Q: What does SevenNet-l3i5 (machine-learned potential) give for ordered Zn₀.₆Cd₀.₂Hg₀.₂Se₀.₂Te₀.₈ (space group Pm, #6) (-1.5% axial strain in the [010] direction)?
A: The volume per atom is 30.9 Å3/atom.

Q: What does PET-MAD-S 1.6 (machine-learned potential) give for monoclinic calcium acetylide-II?
A: The volume per atom is 16.4 Å3/atom.
Experiment gives CaC2 (P-1) a volume of 16.32 Å³/atom (diffraction).

Q: What does MACE-MPA-0 (machine-learned potential) give for MgInGaTe4 (space group I-4)?
A: The volume per atom is 34.9 Å3/atom.

Task: estimate the GGA-PBEsol result for Fe₃In (space group Pm3̄n, #223).
Answer: volume per atom 13.3 Å3/atom

Task: estimate the r2SCAN+D3(BJ) result for C₂H₈IN (space group C2/m, #12) (at 4.5 gigapascals).
Answer: volume per atom 8.9 Å3/atom

Task: estimate the r²SCAN result for Rb₂Ag₂HfTe₄ (space group C2/m, #12) (+2% isotropic strain within the (001) plane).
Answer: volume per atom 33.0 Å3/atom

Task: estimate the r²SCAN result for TaN (space group P-62m) (+2% uniaxial strain along [1-100]).
Answer: volume per atom 11.5 Å3/atom
In experiments on unstrained TaN (P-62m), the volume is 11.34 Å³/atom (diffraction).

Task: estimate the GGA-PBEsol result for ordered LaP₀.₈As₀.₂ (space group Immm, #71).
Answer: volume per atom 27.0 Å3/atom

Q: What does GGA-PBEsol give for ZnPb₄Te₂Se₃ (space group Cm, #8)?
A: The volume per atom is 29.1 Å3/atom.

Q: What does GFN1-xTB (tight binding) give for Al7P2As3Bi2 (space group R3m)?
A: The volume per atom is 25.2 Å3/atom.

Task: estimate the GFN1-xTB (tight binding) result for pyrite-type SiN₂ (+1.2% axial strain in the [001] direction).
Answer: volume per atom 7.8 Å3/atom

Task: estimate the PET-OMat-S (machine-learned potential) result for SrZrSO₆ (space group P312, #149).
Answer: volume per atom 13.5 Å3/atom

Q: What does HSE give for Rb₂TeBr₂Cl₂I₂ (space group C2/m, #12) (-3% axial strain in the [010] direction)?
A: The volume per atom is 39.1 Å3/atom.

Q: What does HSE06+D3 give for C₁₀H₁₂N₂O₈S₂ (space group P1̄, #2) (-2% isotropic strain within the (001) plane)?
A: The volume per atom is 10.1 Å3/atom.
Experiment gives unstrained C10H12N2O8S2 (P-1) a volume of 10.53 Å³/atom (diffraction).

Q: What does GGA-PBEsol give for NbAlF₃ (space group Pm3̄m, #221)?
A: The volume per atom is 14.9 Å3/atom.

Q: What does GGA-PBEsol give for ordered Sn₀.₆Si₀.₁Ge₀.₃ (space group Imm2, #44) (at 0.5 gigapascals)?
A: The volume per atom is 29.2 Å3/atom.

Q: What does r²SCAN give for BaLi₂GeS₄ (space group I4̄, #82)?
A: The volume per atom is 25.7 Å3/atom.

Q: What does HSE06+D3 give for In₄Ga₂Se₅S (space group P3m1, #156) (+1.2% axial strain in the [11̄00] direction)?
A: The volume per atom is 27.8 Å3/atom.

Task: estimate the rigid-ion Morse (force field) result for BaAl₂Sn₂O₈ (space group P3̄, #147).
Answer: volume per atom 17.1 Å3/atom

Task: estimate the LDA result for CaAs (space group F-43m).
Answer: volume per atom 35.1 Å3/atom
In the lab, CaAs (P-62m) shows a volume of 26.39 Å³/atom (diffraction).

Task: estimate the GGA-PBEsol result for Ir₂₁B₆Sn₂ (space group Fm3̄m, #225) (at 5 gigapascals).
Answer: volume per atom 12.7 Å3/atom

Q: What does LDA give for TiNiAl6 (space group C2/m) (at 2.5 GPa)?
A: The volume per atom is 13.9 Å3/atom.

Q: What does r²SCAN give for Pb2SnSSe2 (space group P-3m1)?
A: The volume per atom is 27.8 Å3/atom.

Task: estimate the rigid-ion Morse (force field) result for strontium zirconium oxide (SrZrO₃) (space group Cmcm, #63).
Answer: volume per atom 14.1 Å3/atom
In the lab, SrZrO3 (Pnma) shows a volume of 13.79 Å³/atom (diffraction).

Q: What does r2SCAN+SOC give for Sc₅Cu₄Al (space group P4/mmm, #123)?
A: The volume per atom is 17.5 Å3/atom.

Q: What does GGA-PBEsol give for LiCu₂TaSeS₃ (space group Cm, #8)?
A: The volume per atom is 22.7 Å3/atom.

Q: What does SevenNet-l3i5 (machine-learned potential) give for HgZn4S2Se3 (space group R3m) (-1.6% biaxial strain in the (10-10) plane)?
A: The volume per atom is 23.2 Å3/atom.

Q: What does r²SCAN give for W₃Ge₄ (space group I4/mmm, #139)?
A: The volume per atom is 15.1 Å3/atom.

Q: What does SG4 give for BaCaIr₃Rh (space group R3̄m, #166)?
A: The volume per atom is 18.5 Å3/atom.

Task: estimate the HSE result for Y3Ag4Al2 (space group C2/m).
Answer: volume per atom 22.0 Å3/atom

Q: What does r²SCAN give for Tl₂MnF₄ (space group I4/mmm, #139)?
A: The volume per atom is 17.5 Å3/atom.

Task: estimate the HSE result for HfTi₂PdNi₃P₄ (space group Pm, #6) (+1% isotropic strain within the (001) plane).
Answer: volume per atom 14.2 Å3/atom